Computed values

Hg8S4Te3Se (P3m1, trigonal)
functional: Stillinger-Weber (force field)
minimum optical phonon frequency ω_min at the Γ point (imaginary modes negative): 34.14 1/cm

bct Sn (I4/mmm, tetragonal)
functional: GGA-PBEsol
mean density of states in a window of roughly ±0.2 eV centred on EF: 0.522 states/eV per atom
Fermi-surface average of vF: 15.51 10⁵ m/s
Hill shear modulus: 7.57 GPa
Young's modulus (Voigt–Reuss–Hill average): 21.64 GPa
C11: 66.39 GPa
C12: 51.86 GPa
measured: Sn (I41/amd): Young's modulus 55 GPa (polycrystal, rolled); Sn (tetragonal, I41/amd): shear modulus 18 GPa (298 K)

AgCu5Al2 (R-3m, rhombohedral)
functional: revTPSS
remark: doubtful: it includes the strain energy of another functional's geometry
enthalpy of formation: -0.1 eV per atom

NiWO4 (P2/c), +1.5% biaxial strain in the (001) plane, other dimensions held
functional: GGA-PBE
net spin moment: 0.3 Bohr magnetons per atom

ordered Hf0.25Ti0.75O2 (P2, monoclinic), -2% [001] uniaxial strain
functional: GGA-PBEsol
volume: 11 Å3/atom

HgBe3S2Se2 (Pmm2, orthorhombic), +2% biaxial strain parallel to (010), zero out-of-plane strain
functional: PET-OMAD-S (machine-learned potential)
E_strain: 7.960 meV atom⁻¹
average in-plane normal stress (+ tensile, − compressive): 3.416 GPa

wurtzite AlSb (P63mc)
functional: GW (G0W0@PBE)
calculated direct band gap: 1.444 eV
measured: AlSb (F-43m): smallest direct gap 2.15 eV

InGa4AlP6 (Cm, monoclinic), (100)-plane biaxial strain: +0.5%
functional: GGA-PBEsol
unit-cell parameter a: 20.16 Å
b-axis lattice constant: 3.904 Å
c: 6.435 Å
ρ: 3.976 g/cm3
avg. NN distance rNN: 2.370 Å
shortest Ga–X distance (X in the first shell): 2.330 Å

Au6Cr2O8BrCl (P4mm, tetragonal)
functional: PET-OMat-S (machine-learned potential)
remark: doubtful: it relaxed to a cell whose proportions differ from the given one's by over 8%
minimum optical phonon frequency ω_min at the Γ point (imaginary modes negative): -103.0 1/cm

IrAgCd4Al2 (R3m, rhombohedral)
functional: GGA-PBE
mean density of states in a window of roughly ±0.2 eV centred on EF: 0.370 states/eV per atom

IrCo2 (P-3m1), +2.4% uniaxial strain along [0001]
functional: r²SCAN
remark: not the ground state
mean density of states in a window of roughly ±0.2 eV centred on EF: 1.007 states/eV per atom
Fermi-surface average of vF: 3.656 10⁵ m/s
spin polarization around the Fermi energy: -58.31 %
highest spin magnetic moment among all atomic sites: 2.043 μ_B

Li3V3NbO8 (C2/m, monoclinic), (001)-plane biaxial strain: -3%
functional: GGA-PBEsol
net spin moment: 0.1 Bohr magnetons per atom

Nb3Al5 (Pmmm, orthorhombic)
functional: SCAN
remark: doubtful: it includes the strain energy of another functional's geometry
enthalpy of formation: -0.4 eV per atom

Cu3Ge (P-6m2, hexagonal), (0001)-plane biaxial strain: -0.75%
functional: GGA-PBE
mean density of states in a window of roughly ±0.2 eV centred on EF: 0.290 states/eV per atom
Fermi-surface average of vF: 10.12 10⁵ m/s
average in-plane normal stress (+ tensile, − compressive): -1.457 GPa

SiO2 (P6222, hexagonal)
functional: TPSS
remark: doubtful: it includes the strain energy of another functional's geometry
enthalpy of formation: -2.9 eV per atom
measured: SiO2 (P3221): formation enthalpy -910.6 kJ/mol (298.15 K, CODATA key value)

GeMgO2 (P21/m, monoclinic), lattice fixed to that of SnMgO2
functional: PBE+D3(BJ)
calculated band gap Eg: 1.7 eV